Calculated properties

vacancy-ordered double perovskite Cs2GeCl6 (space group Fm-3m); SevenNet-l3i5 (machine-learned potential); volume: 32.9 Å³ per atom [experiment: volume = 29.56 Å³/atom (diffraction)]
LiAgCl2 (space group R-3m); SevenNet-l3i5 (machine-learned potential); lowest optical phonon at the zone centre (negative if imaginary): 65.07 cm⁻¹